trigonal Al5GaP6 (P31m, #157) (+1.6% biaxial strain in the (0001) plane) was studied in DFT-PBE, where its lowest optical phonon frequency at Γ (imaginary shown as negative) equals 98.77 cm-1.
Within HSE06@PBE, orthorhombic ordered RbCl0.6Br0.4 (Immm, #71) (-0.5% biaxial strain in the (001) plane) is found to have a theoretical electronic band gap of 5.70 eV.
monoclinic GeSiN2O (Cm, #8) (-1.5% uniaxial strain along [100]) was studied in GLLB-SC, where its effective mass of electrons equals 0.46 m₀.
cubic LiBiHfZrO6 (F-43m, #216) (at 9 GPa) was studied in DFT-r2SCAN, where its unit-cell edge length a equals 8.051 Å, its density equals 7.404 g/cc, its average nearest-neighbor distance equals 2.173 Å and its mean Zr-site bond distance (CN = 6) equals 2.023 Å.
hexagonal LaGa2 (P6/mmm, #191) was studied in revPBE+D3(BJ), where its density of states N(E) averaged over approximately EF ± 0.2 eV equals 0.496 states/eV per atom and its Fermi-surface average of vF equals 5.153 10⁵ m/s.
Ti3MoN2 (Imm2) (-0.75% uniaxial strain along [010]) was studied in DFT-r2SCAN, where its maximum distance from N to its first-shell neighbors equals 2.097 Å.
K4Ag2AsBi (Amm2) was studied in DFT-PBEsol, where its B0 equals 20 GPa.
monoclinic ScBN2 (C2/m, #12) (+2.4% biaxial strain in the (001) plane, other dimensions held) was studied in DFT-PBE (remark: doubtful), where its E(ε) − E(0) equals 19.05 meV/atom.
Heusler Co2MnGa (Fm-3m, #225) was studied in CHGNet 0.3.0 (machine-learned potential), where its B0 equals 189 GPa.
Within PBE0@PBE, CdZnS2 (Pm) is found to have a theoretical smallest direct gap of 3.168 eV.
ε-indium monoselenide (+1.5% biaxial strain in the (0001) plane) was studied in PET-OMAD-S+D3(BJ) (machine-learned potential), where its lowest optical phonon frequency at Γ (imaginary shown as negative) equals 24.04 cm-1.
orthorhombic germanium dioxide (GeO2) (Ima2, #46) was studied in SevenNet-l3i5 (machine-learned potential), where its heat of formation equals -1.60 eV/atom. Measurements on GeO2 (phase not stated) find a formation enthalpy of -580 kJ/mol (298 K).
Within MACE-MPA-0 (machine-learned potential), cubic Rb4VS4 (P-43m, #215) is found to have a shear modulus (VRH average) of 4.36 GPa, a Young's modulus (Voigt–Reuss–Hill average) of 11.26 GPa, an elastic stiffness c11 of 22.22 GPa, an elastic stiffness c12 of 2.31 GPa, an elastic stiffness c44 of 2.32 GPa and a Poisson's ratio (Voigt–Reuss–Hill average) of 0.290.
hexagonal Ag4In (P-6m2, #187) was studied in DFT-PBEsol, where its volume per atom equals 17.9 Å³ per atom.
trigonal VSn2S6 (P-3m1, #164) was studied in DFT (LDA), where its magnetic moment equals 0.11 μB per atom.
tetragonal Pt2LaZn (P4/mmm, #123) was studied in DFT-PBE, where its heat of formation equals -0.70 eV/atom.
orthorhombic ordered Mg0.75Cd0.125Zn0.125Se (Cmmm, #65) (+1% biaxial strain in the (100) plane) was studied in CHGNet 0.3.0 (machine-learned potential), where its E(ε) − E(0) equals 0.751 meV/atom and its mean in-plane stress σ∥ (positive = tensile) equals 0.632 GPa.
Within DFT-PBE, tetragonal Cs3Tl2Cl5 (P4/mmm, #123) is found to have an effective mass of electrons of 0.48 m₀.
corundum-type titanium(III) oxide (R-3c, #167) (+1% biaxial strain in the (0001) plane) was studied in GFN1-xTB (tight binding), where its volume per atom equals 9.5 Å³ per atom. Experimentally, unstrained Ti2O3 (R-3c) has a volume of 10.53 Å³/atom (diffraction).
Within DFT-r2SCAN, a two-dimensional crystal of W3S5Se (+0.75% uniaxial strain along a shortest lattice vector) is found to have an E(ε) − E(0) of 0.691 meV/atom and a 2D uniaxial stress σ (positive in tension) of 1.046 N/m.
rhombohedral NiAg (R-3m, #166) (+3% biaxial strain in the (11-20) plane) was studied in EAM (force field), where its volume per atom equals 15.0 Å³ per atom.
Within DFT (LDA), trigonal VNb3S4Se4 (P-3m1, #164) (remark: doubtful: it includes the strain energy of another functional's geometry) is found to have a heat of formation of -0.97 eV/atom.
tetragonal KLaHf2O6 (I-42m, #121) was studied in DFT-PBE (remark: doubtful: it includes the strain energy of another functional's geometry), where its heat of formation equals -3.31 eV/atom.
Within vdW-DF-cx, monoclinic LiYO2 (P21/c) (+2.4% biaxial strain in the (001) plane, other dimensions held) (remark: doubtful) is found to have a hole effective mass mh* harmonically averaged over directions of 1.517 m₀.